B2 MnNi [Pm3̄m, #221] was studied in AM05, where its DOS near E_F (about ±0.2 eV) equals 0.766 states/eV per atom, its Fermi velocity averaged over the Fermi surface equals 3.437 10⁵ m/s, its spin polarization near E_F equals -64.73 % and its maximum site-projected spin moment equals 3.400 Bohr magnetons. TaWMoN₃ [R3, #146] ((0001) in-plane biaxial strain of +1.5%) was studied in PET-MAD-S 1.6 (machine-learned potential), where its lowest ω_opt(Γ) (< 0 if imaginary) equals 150.3 cm-1. Within PBE, IrCo2Al [P4/mmm] is found to have an atomic volume of 12 Å³ per atom. InGaS2 [P-6m2] (on the lattice of InGaSe2) was studied in MACE-MPA-0+D3(BJ) (machine-learned potential), where its bulk elastic modulus equals 15 GPa. Y2ZrO5 [C2/c] was studied in PBE, where its effective mass of electrons equals 2.44 m_0. Within PBEsol, TiSiC2 [P3m1] (remark: without LO-TO splitting) is found to have a highest Γ-point phonon frequency of 804 cm-1. Cd₂ZnO₃ [Imm2, #44] was studied in SevenNet-0+D3(BJ) (machine-learned potential), where its bulk elastic modulus equals 111 GPa. Pt₄GeSi₃ [Pm, #6] ((100) in-plane biaxial strain of +1.2%) was studied in PBE, where its maximum distance from Pt to its first-shell neighbors equals 3.075 Å and its strain perpendicular to the (100) plane equals -1.147 %. Within r²SCAN, Ge4C [I-4m2] (remark: without LO-TO splitting) is found to have a highest Γ-point phonon frequency of 564 cm-1. GeSi₅N₈ [Pm, #6] (uniaxially strained by -1.5% along [010]) was studied in HSE06@PBE, where its theoretical band gap equals 5.5 eV. GaAlAsSb [P3m1, #156] (uniaxially strained by -1.6% along [0001]) was studied in GW (G0W0@PBE), where its theoretical band gap equals 0.7 eV. Within GFN1-xTB (tight binding), BN [Fmm2, #42] ((010) in-plane biaxial strain of +3%) (remark: without LO-TO splitting) is found to have a highest Γ-point phonon frequency of 1086 cm-1. In the lab, unstrained BN (hexagonal, AA' stacking, P63/mmc) shows a highest zone-centre phonon of 1366 cm⁻¹ (Raman spectroscopy).